crystal	symmetry	theory	remark	formation energy [eV/atom]	experimental value
Hg$_2$SnSiAs$_4$	I-4	PBEsol	-	0.0	-
Sc$_6$BCSn$_2$	Fm-3m	PET-OMAD-S (machine-learned potential)	-	-0.8	-
VSiC$_2$	Pmn2$_1$	r2SCAN	-	0.0	-
RuAl (ruthenium aluminide)	P4/mmm	HSE06	doubtful: it includes the strain energy of another functional's geometry	-0.8	RuAl (Pm-3m): formation enthalpy -124.1 kJ/mol (powder, direct synthesis calorimetry)
Zr$_3$WIn$_2$C$_2$	P3m1	TM	-	-0.6	-
In$_4$N$_3$P	P3m1	r2SCAN	-	0.0	-
CuIr2ScB2	Cmmm, orthorhombic	LDA	doubtful: it includes the strain energy of another functional's geometry	-0.5	-
Hf$_3$SSe$_3$Te$_2$	P3m1	LDA	doubtful: it includes the strain energy of another functional's geometry	-1.2	-
Au$_3$BiSe$_4$	I-42m	BEEF-vdW	-	0.0	-
ilmenite-type magnesium metagermanate	R-3	r²SCAN+D3(BJ)	doubtful: it includes the strain energy of another functional's geometry	-2.4	MgGeO3 (phase not stated): formation enthalpy -1208.3 kJ/mol (298 K)
Mo$_3$B$_2$	P4/mbm	SOGGA	-	-0.5	-
AuCu$_4$	I4/mmm	r2SCAN	-	0.0	-
FeNi$_4$	I4/m	optB88-vdW	-	0.0	-
GaAl$_2$N$_2$As	P2$_1$	PBEsol	-	-0.8	-
BaSrLa$_2$Ag$_8$	Immm	PBEsol	-	-0.3	-
TaMo4N5	Amm2	MACE-MPA-0 (machine-learned potential)	-	-0.5	-
Mg$_2$V$_2$O$_7$ (magnesium pyrovanadate)	C2/m	optB88-vdW	doubtful: it includes the strain energy of another functional's geometry	-2.9	Mg2V2O7 (triclinic, P-1): formation enthalpy -2835.9 kJ/mol (298 K)
NbRh	Pm-3m	PBEsol	-	-0.2	-
BaZnOSe	P6$_3$mc	r2SCAN	-	-2.0	-
MoAl$_2$	P4/mmm	RPA@r²SCAN	-	-0.1	-
BePbSn$_2$Te$_4$	P2/m	mBEEF	doubtful: it includes the strain energy of another functional's geometry	-0.1	-
TaMo$_2$Cu$_6$Al$_3$	Cmmm	PBEsol	-	-0.1	-
Zn2Cd3S3Se2	R3m	r²SCAN+D4	doubtful: it includes the strain energy of another functional's geometry	-0.8	-
Ga$_2$Al$_2$N$_3$P	P3m1	rMS-RPBEl	-	-0.6	-